- lithium oxide (Li2O) (space group Pn-3m, no. 224): PET-OMat-S (machine-learned potential) (remark: without LO-TO splitting) highest zone-center phonon 722 cm⁻¹; vs experimental value: Li2O (antifluorite, Fm-3m): highest zone-centre phonon 520 cm⁻¹ (powder, Raman spectroscopy)